Computed values

| formula | space group | case | method | remark | cell volume per atom [Å³ per atom] | experiment |
|---|---|---|---|---|---|---|
| AlCu | P4/mmm, no. 123 | ε_[110] = -2.25%, uniaxial | DFT (PBEsol) | - | 13 | unstrained AlCu (C2/m): volume 14.03 Å³/atom (diffraction) |
| Ag3Bi2SbS6 | P-3m1 | - | DFT (PBE) | - | 22 | - |
| ZrWTi$_{2}$O$_{8}$ | Pmmm, no. 47 | - | DFT (PBE) | - | 12 | - |
| La$_{2}$PbHfO$_{6}$ | P4/mmm, no. 123 | - | r2SCAN meta-GGA | doubtful | 15 | - |
| ordered Zr$_{0.125}$Ti$_{0.875}$N | C2/m, no. 12 | -1% equibiaxial strain in (001) | GFN1-xTB (tight binding) | - | 9 | - |
| In$_{2}$Al$_{8}$P$_{5}$Sb$_{5}$ | Cm, no. 8 | - | DFT (PBE) | - | 26 | - |
| Pb$_{3}$C$_{2}$Ge | I-4m2, no. 119 | - | DFT-LDA | - | 20 | - |
| PdNiSi2 | Pmn21 | - | PET-MAD-S 1.6 (machine-learned potential) | - | 13 | - |
| TaVN2 | P-6m2 | at 6 GPa | MACE-MPA-0 (machine-learned potential) | - | 10 | - |
| EuAgNiP$_{2}$ | I-4m2, no. 119 | - | DFT (PBEsol) | - | 16 | - |
| LaAu | Cmcm, no. 63 | -1% equibiaxial strain in (001) | DFT (PBEsol) | - | 26 | - |
| CaCo$_{3}$VO$_{8}$ | R-3m, no. 166 | - | PBE+U | - | 12 | - |
| NbN | Fm-3m, no. 225 | - | r2SCAN meta-GGA | - | 11 | volume 10.50 Å³/atom (diffraction) |
| Cu$_{2}$In$_{3}$ | C2/m, no. 12 | at 7.5 gigapascals | r2SCAN meta-GGA | - | 18 | - |
| BAs | P-6m2, no. 187 | - | rev-vdW-DF2 | - | 18 | BAs (F-43m): volume 13.63 Å³/atom (diffraction) |
| ordered Sn$_{0.5}$Ge$_{0.5}$ | I-4m2, no. 119 | at 2 gigapascals | DFT (PBEsol) | - | 22 | - |
| PdPt$_{3}$ | Pm-3m, no. 221 | - | r2SCAN meta-GGA | - | 15 | - |
| In6Ga2Te3Se5 | Pm | -1% biaxial strain in the (001) plane | PBE+D3(BJ) | - | 30 | - |
| ordered Hf$_{0.5}$Ti$_{0.5}$Mo | P2/m, no. 10 | at 4.5 gigapascals | r2SCAN meta-GGA | - | 17 | - |
| WSSe | Cm, no. 8 | +1.6% equibiaxial strain in (100) | PBE+D3(BJ) | - | 19 | - |
| ordered AlP$_{0.6}$As$_{0.4}$ | I-4m2, no. 119 | -2.25% equibiaxial strain in (110) | DFT (PBEsol) | - | 21 | - |
| TaNb$_{3}$CN$_{3}$ | Pmm2, no. 25 | ε_[001] = +1%, uniaxial | DFT (PBE) | - | 11 | - |
| Bi4PO4I | C2/m | - | DFT (PBEsol) | - | 19 | - |
| Zr3Si3N8 | R3 | -1.2% biaxial strain in the (0001) plane | PET-OMAD-S (machine-learned potential) | - | 11 | - |
| ordered GaP$_{0.5}$As$_{0.5}$ | Pmn2$_{1}$, no. 31 | - | r2SCAN meta-GGA | - | 21 | - |
| GeZrO$_{4}$ | P-4m2, no. 115 | at 4 gigapascals | DFT (PBEsol) | - | 10 | GeZrO4 (I41/a) at ambient pressure: volume 10.41 Å³/atom (diffraction) |
| ordered InP$_{0.4}$Sb$_{0.6}$ | Imm2, no. 44 | ε_[010] = +1%, uniaxial | DFT (PBEsol) | - | 31 | - |
| ScZnInO$_{4}$ | R3m, no. 160 | - | DFT (PBEsol) | - | 13 | - |
| oP10-FeB$_{4}$ | - | at 5 gigapascals | DFT (PBEsol) | - | 7 | FeB4 (Pnnm) at ambient pressure: volume 7.28 Å³/atom (diffraction) |
| CaPbZr$_{2}$S$_{6}$ | Pmm2, no. 25 | - | r2SCAN meta-GGA | doubtful: it relaxed to a cell whose proportions differ from the given one's by over 8% | 27 | - |
| chalcopyrite CdSnSb$_{2}$ | - | - | PBE+D3(BJ) | - | 35 | - |
| L12 TiAl$_{3}$ | - | - | EAM (force field) | - | 17 | - |